C6H9NO6 (Cc): theory against experiment

Volume: calculated: r2SCAN+rVV10 8.25 Å³/atom | measured: 8.66 Å³/atom (294 K, diffraction)